Computed values

Within revPBE+D3, xenotime TbPO4 (remark: of the electrons alone, at long wavelengths) is found to have a refractive index of 1.82 and a birefringence of 0.110. Experiment gives it a refractive index of 1.866 (at 589 nm, along c).

Within BLYP, chalcopyrite CuAlS2 (space group I-42d) is found to have an isotropic shear modulus of 36.0 GPa, an isotropic Young's modulus of 91.8 GPa, an isotropic Poisson's ratio of 0.276, an elastic constant C11 of 97.4 GPa, an elastic constant C12 of 50.7 GPa and an elastic constant C13 of 54.3 GPa.

half-Heusler DyNiSb was studied in r2SCAN+D4, where its volume equals 21 Å³ per atom. Experimentally, it has a volume of 20.92 Å³/atom (diffraction).

Within MS2, Mo2N (space group I4_1/amd) is found to have an elastic constant C33 of 431 GPa, an elastic constant C44 of 42.1 GPa and an elastic constant C66 of 161 GPa.

Within r2SCAN+D3, LuFe2O4 (space group R-3m) (remark: D3 may have made this false) is found to have a volume of 12 Å³ per atom. As measured, LuFe2O4 (R-3m) has a volume of 12.34 Å³/atom (diffraction).

akermanite Ca2MgSi2O7 was studied in SCAN, where its energy of formation equals -3.2 eV per atom. Measurements on it find a formation enthalpy of -926.2 kcal/mol (akermanite, 298 K).

Within vdW-DF2, Mo5Ge3 (space group P63/mcm) is found to have a spin moment of Mo of 0.00 μB.

Within LDA, Ba3V2O8 (space group R-3m) (remark: the highest of several in any direction) is found to have a LO phonon at Γ of 940 cm⁻¹.

RbC8 (space group Fddd) was studied in B3LYP, where its energy of formation equals 0.0 eV per atom. Experimentally, it has a formation enthalpy of -11.6 kcal/mol (298 K).

Na2MoO4 (space group Fd-3m) was studied in PBE+U (remark: of the electrons alone, at long wavelengths), where its refractive index equals 1.70 and its birefringence equals 0.000. Experiment gives it a refractive index of 1.714 (powder, at 589 nm, grain immersion).

AlI3 (space group P2_1/c) was studied in vdW-DF2, where its lattice constant a equals 9.952 Å, its lattice constant b equals 6.269 Å, its lattice constant c equals 12.260 Å and its cell angle β equals 107.82 degrees.

Heusler Ru2MnSi (space group Fm-3m) was studied in revTPSS (remark: in its own antiferromagnetic order), where its net moment equals 0.0 μB per atom.

Within MACE-MPA-0 (a learned potential that was trained on PBE), at its own relaxed structure and not DFT's, L12 ScRh3 is found to have an energy of formation of -0.6 eV per atom. When it is measured, the formation enthalpy is -207 kJ/mol, or -0.536 eV per atom (give or take 0.015, by direct synthesis calorimetry).

SrFe2As2 (space group I4/mmm) was studied in MS2, where its lattice constant a equals 3.931 Å and its lattice constant c equals 12.442 Å. Experiment gives it a = 3.929, c = 12.317 Å.

zinc-blende CdTe (space group F-43m) was studied in BEEF-vdW (remark: without LO-TO splitting), where its top optical phonon equals 127 cm⁻¹. Experimentally, it has a highest zone-centre phonon of 141 cm⁻¹ (Raman scattering).

zircon-type LuPO4 (space group I4_1/amd) was studied in vdW-DF2, where its isotropic shear modulus equals 67.7 GPa, its isotropic Young's modulus equals 175 GPa, its isotropic Poisson's ratio equals 0.291, its elastic constant C11 equals 263 GPa, its elastic constant C12 equals 25.7 GPa and its elastic constant C13 equals 92.2 GPa. When it is measured, the shear modulus is 73.3 GPa (Hill average of elastic constants measured by Brillouin scattering), the Young's modulus is 192.1 GPa (Hill average of elastic constants measured by Brillouin scattering), the Poisson's ratio is 0.31 (Hill average of elastic constants measured by Brillouin scattering), the C11 is 320 GPa (Brillouin scattering), the C12 is 36 GPa (Brillouin scattering) and the C13 is 115 GPa (Brillouin scattering).